First-principles data

We ran HSE06 on CdZn<sub>2</sub>Se<sub>2</sub>Te (P3m1, trigonal) and found that its mean atomic volume is 27.0 Å³/atom.
When Cu<sub>2</sub>HgSiTe<sub>4</sub> (Pmn2<sub>1</sub>, orthorhombic) is calculated with PET-MAD-S 1.6+D3(BJ) (machine-learned potential), the mean atomic volume is 27.6 Å³/atom.
We ran EAM (force field) on FeCo4Pd3Pt3Cu (Pm) and found that its mean atomic volume is 12.9 Å³/atom.
We ran PBEsol on chromium tetraboride (Immm, orthorhombic) and found that its mean atomic volume is 7.3 Å³/atom. Experiment gives it a volume of 7.48 Å³/atom (293 K, diffraction).
When ordered TiMoSe<sub>3.5</sub>Te<sub>0.5</sub> (Pm, monoclinic) is calculated with rev-vdW-DF2, the mean atomic volume is 21.4 Å³/atom.
When AuInTe<sub>2</sub> (Pccm, orthorhombic) is calculated with PET-OMat-S+D3(BJ) (machine-learned potential) (remark: doubtful: it relaxed to a cell whose proportions differ from the given one's by over 8%), the mean atomic volume is 31.1 Å³/atom.
We ran PBEsol on CaYS2 (C2/m) and found that its mean atomic volume is 21.1 Å³/atom.
We ran PET-OMat-S (machine-learned potential) on Al<sub>2</sub>W<sub>5</sub> (R-3m, rhombohedral) and found that its mean atomic volume is 15.9 Å³/atom.
We ran PBEsol on MgPb<sub>7</sub>Se<sub>4</sub>S<sub>4</sub> (Cm, monoclinic) and found that its mean atomic volume is 26.1 Å³/atom.
When AlGeO3 (P-31m) is calculated with LDA, the mean atomic volume is 11.5 Å³/atom.
When PtAu (Pmmn, orthorhombic) is calculated with r2SCAN, the mean atomic volume is 16.4 Å³/atom.
When Y3Mn4Sn4 (Immm) is calculated with PET-OMat-S (machine-learned potential), the mean atomic volume is 22.0 Å³/atom.
When Li<sub>2</sub>RuBr<sub>6</sub> (R-3, rhombohedral) is calculated with rev-vdW-DF2, the mean atomic volume is 24.3 Å³/atom.
When Pd6Cu2Ge (C2/m) is calculated with PBEsol, the mean atomic volume is 13.9 Å³/atom.
We ran r2SCAN+SOC on VPt<sub>3</sub>Zn<sub>2</sub> (P4/mmm, tetragonal) and found that its mean atomic volume is 14.1 Å³/atom.
When BaHCl2 (P2/m) is calculated with PET-MAD-S 1.6 (machine-learned potential), the mean atomic volume is 25.0 Å³/atom.
We ran PBEsol on ordered SrBiCuS<sub>2</sub>Te<sub>0.5</sub>Se<sub>0.5</sub> (Amm2, orthorhombic) and found that its mean atomic volume is 24.5 Å³/atom.
We ran SCAN+rVV10 on ordered BiI<sub>0.5</sub>Br<sub>2.5</sub> (P1, triclinic) and found that its mean atomic volume is 36.5 Å³/atom.
When In<sub>4</sub>ZrTe<sub>4</sub> (P-1, triclinic) is calculated with PBEsol, the mean atomic volume is 29.5 Å³/atom.
When Rh<sub>7</sub>Al<sub>3</sub> (C2/m, monoclinic) is calculated with PBEsol, the mean atomic volume is 13.6 Å³/atom.
When FeCoB<sub>2</sub> (Pmc2<sub>1</sub>, orthorhombic) is calculated with PET-OMat-S (machine-learned potential), the mean atomic volume is 7.8 Å³/atom.
When Rb<sub>2</sub>NaAs (P6<sub>3</sub>/mmc, hexagonal) is calculated with PBEsol, the mean atomic volume is 35.1 Å³/atom.
We ran PBEsol on Nb<sub>3</sub>Mo<sub>2</sub>CrN<sub>6</sub> (C2/m, monoclinic) (remark: not the ground state; doubtful) and found that its mean atomic volume is 9.9 Å³/atom.
When Ag4TeSe3S2 (Cm) is calculated with PBEsol, the mean atomic volume is 19.9 Å³/atom.